DFT results

MoSSe (P-6m2, no. 187)
functional: rVV10
mean atomic volume: 19.9 A^3/atom

rhombohedral KNbO3 (R3m), -1% uniaxial strain along [11-20]
functional: DFT-PBEsol
lattice constant a: 5.665 Å
c-axis length: 6.957 Å
density ρ: 4.674 g/cm3
mean nearest-neighbour distance: 2.068 Å
shortest center-to-vertex distance in the Nb coordination polyhedron: 1.875 Å
longest Nb bond length in the first coordination shell: 2.171 Å
measured: unstrained KNbO3 (Amm2): density = 4.59 g/cm³ (298 K)

PtHfS4 (P2/m, no. 10), -3.6% biaxial strain parallel to (100)
functional: rev-vdW-DF2
mean atomic volume: 19.5 A^3/atom

TaTiGe2Si2 (F222, no. 22), ε_[100] = -2.25%, uniaxial
functional: DFT-r2SCAN
longest Si bond length in the first coordination shell: 3.324 Å
average strain perpendicular to the loading direction: 0.377 %

Nb2AlLuO8 (Cm, no. 8)
functional: DFT-PBE
remark: doubtful
hole effective mass mh* harmonically averaged over directions: 5.059 m_e

In2NAs (Pm, no. 6)
functional: DFT-PBEsol
mean first-shell distance at the In site: 2.303 Å

Ti4WC5 (R-3m, no. 166)
functional: DFT-PBE
lattice constant a: 3.065 Å
c-axis length: 37.72 Å
density ρ: 7.068 g/cm3
mean nearest-neighbour distance: 2.164 Å
shortest center-to-vertex distance in the W coordination polyhedron: 2.174 Å
longest W bond length in the first coordination shell: 2.174 Å

InZn2AgSe4 (Pm, no. 6)
functional: DFT-PBE
computed energy band gap: 0.00 eV

BiNbO4 (Pnna)
functional: DFT-PBEsol
formation energy from the elements: -2.17 eV per atom

PtRhO4 (Cmmm, no. 65), ε_[010] = -1.5%, uniaxial
functional: DFT-PBEsol
ΔE vs. the undeformed cell: 3.277 meV/atom
uniaxial stress σ (positive in tension): -6.259 GPa

InBAsSb (R3m, no. 160)
functional: PET-OMAD-S (machine-learned potential)
elastic constant C44: 31.93 GPa
polycrystalline Poisson's ratio ν (Hill average): 0.272
Vickers hardness HV from an empirical formula: 5.463 GPa
polycrystalline longitudinal sound velocity: 4.437 km s⁻¹
transverse elastic wave velocity in the polycrystal: 2.482 km s⁻¹
θD from elastic constants: 290.1 K

Ga6CrLaLu (F-43m, no. 216)
functional: DFT-PBE
mean atomic volume: 19.5 A^3/atom

Zr2CN (R-3m)
functional: DFT-PBEsol
density of states N(E) averaged over approximately EF ± 0.2 eV: 0.256 states/eV per atom
avg. Fermi velocity vF: 8.052 10⁵ m/s

NaC8 (Fddd, no. 70)
functional: DFT-PBE
mean atomic volume: 11.1 A^3/atom

cubic HfO2 (Fm-3m)
functional: SevenNet-l3i5 (machine-learned potential)
mean atomic volume: 10.9 A^3/atom
measured: volume = 11.15 Å³/atom (diffraction)

ordered Sn0.25Si0.75C (P3m1, no. 156), +3% biaxial strain parallel to (0001)
functional: vdW-DF-cx
computed energy band gap: 1.21 eV